Simulation summary

## anatase titania in I41/amd, -0.8% isotropic strain within the (100) plane
LDA+U results
hole effective mass mh* harmonically averaged over directions: 1.436 m₀
measured: unstrained TiO2 (anatase, I41/amd): hole mass = 0.8 m_e

## Nb2Ca4O9 in P-3m1
r2SCAN results
remark: doubtful
hole effective mass mh* harmonically averaged over directions: 1.716 m₀

## ordered Hf0.25Ti0.75O2 in C2/m, under uniaxial strain of +0.75% in the [001] direction
r2SCAN results
hole effective mass mh* harmonically averaged over directions: 2.585 m₀
E_strained − E_unstrained: 0.301 meV atom⁻¹
axial stress under uniaxial loading (tensile positive): 1.186 GPa

## ScYB2O6 in R-3, +3% (0001) biaxial strain, out-of-plane dimension fixed
r2SCAN results
hole effective mass mh* harmonically averaged over directions: 1.820 m₀
E_strained − E_unstrained: 22.90 meV atom⁻¹
average in-plane stress (tensile positive): 11.54 GPa

## HfZr2S6 in P-3m1, +0.75% shear strain between [1-100] and [11-20]
r2SCAN+D3(BJ) results
hole effective mass mh* harmonically averaged over directions: 0.787 m₀
E_strained − E_unstrained: 0.233 meV atom⁻¹
shearing stress: 0.446 GPa

## ordered Sn0.0625Si0.4375Ge0.5 in Pm
PBE results
hole effective mass mh* harmonically averaged over directions: 0.146 m₀

## ordered Sn0.5Ge0.5O2 in P-421m
LAK results
hole effective mass mh* harmonically averaged over directions: 1.508 m₀

## CuPb2O2Br in R-3m
PBEsol+U results
hole effective mass mh* harmonically averaged over directions: 1.044 m₀

## FeCoBi2O6 in R3
vdW-DF-cx results
remark: doubtful: the gap is so narrow that the bands may be inverted
hole effective mass mh* harmonically averaged over directions: 0.871 m₀

## AlScLa2O6 in I4/m, +3% (001) biaxial strain, out-of-plane dimension fixed
PBEsol results
remark: doubtful
hole effective mass mh* harmonically averaged over directions: 1.013 m₀

## Ga3P2N, 2D form
r2SCAN results
hole effective mass mh* harmonically averaged over directions: 0.675 m₀

## InGa2N3 in P-3m1
PBE results
remark: doubtful: the gap is so narrow that the bands may be inverted
hole effective mass mh* harmonically averaged over directions: 0.671 m₀

## T2-MgAl2C2 in P-3m1, +2.4% biaxial strain in the (0001) plane
GLLB-SC results
hole effective mass mh* harmonically averaged over directions: 0.694 m₀

## SnGe2SiO8 in C2/m, under uniaxial strain of +1% in the [001] direction
r2SCAN+rVV10 results
hole effective mass mh* harmonically averaged over directions: 1.396 m₀

## InAl3Zn2Se8 in C2
PBEsol results
remark: doubtful
hole effective mass mh* harmonically averaged over directions: 0.335 m₀

## Hf2SnGeO8 in Immm
r2SCAN results
hole effective mass mh* harmonically averaged over directions: 1.653 m₀

## Ti2GeO6 in C222
PBE+U results
remark: doubtful
hole effective mass mh* harmonically averaged over directions: 2.401 m₀

## Mg5S2Se2Te in I4mm
PBEsol results
hole effective mass mh* harmonically averaged over directions: 0.458 m₀

## SnWNiBaO6 in F-43m
PBEsol results
remark: doubtful
hole effective mass mh* harmonically averaged over directions: 0.735 m₀

## Zr3Si5C8 in P3m1, under uniaxial strain of +2% in the [0001] direction, other dimensions fixed
PBE results
hole effective mass mh* harmonically averaged over directions: 0.379 m₀
E_strained − E_unstrained: 5.633 meV atom⁻¹
axial stress under uniaxial loading (tensile positive): 7.123 GPa

## LiBiI4 in Imma, -1% biaxial strain in the (001) plane
PBE+D3(BJ) results
remark: doubtful
hole effective mass mh* harmonically averaged over directions: 1.075 m₀

## ordered Ga1.5Al0.5O3 in Cm, -1.5% isotropic strain within the (010) plane
TASK results
remark: doubtful
hole effective mass mh* harmonically averaged over directions: 3.622 m₀

## cubic perovskite AlBiO3 in Pm-3m
r2SCAN+SOC results
remark: doubtful
hole effective mass mh* harmonically averaged over directions: 1.214 m₀

## ordered CdS0.2Se0.8 in R3m
rSCAN results
hole effective mass mh* harmonically averaged over directions: 0.253 m₀

## Au2AgLiI8 in P-1
r2SCAN results
remark: doubtful: the gap is so narrow that the bands may be inverted
hole effective mass mh* harmonically averaged over directions: 1.099 m₀

## TiSnS4 in P3m1
r2SCAN+D3(BJ) results
remark: doubtful
hole effective mass mh* harmonically averaged over directions: 0.285 m₀

## silicon carbide in P63mc, +1.6% isotropic strain within the (0001) plane
MS2 results
hole effective mass mh* harmonically averaged over directions: 0.531 m₀
measured: unstrained SiC (α, hexagonal, P63mc): hole mass = 1 m_e

## Cd3BeS2Se2 in P3m1, -0.5% isotropic strain within the (11-20) plane
GLLB-SC results
hole effective mass mh* harmonically averaged over directions: 0.473 m₀

## Ti2N2O in Cmc21, -0.75% biaxial strain in the (010) plane
AM05 results
remark: doubtful
hole effective mass mh* harmonically averaged over directions: 1.839 m₀

## sodium germanate in Cmc21, +0.75% isotropic strain within the (001) plane
r2SCAN+D3(BJ) results
hole effective mass mh* harmonically averaged over directions: 3.373 m₀

## chalcopyrite copper gallium telluride in I-42d
r2SCAN results
hole effective mass mh* harmonically averaged over directions: 0.164 m₀
measured: CuGaTe2 (I-42d): hole mass = 0.65 m_e (powder, doped, 300 K, density-of-states mass from measured Seebeck and Hall data)

## HfZrPb2O6 in Pmm2
LDA results
remark: doubtful
hole effective mass mh* harmonically averaged over directions: 0.536 m₀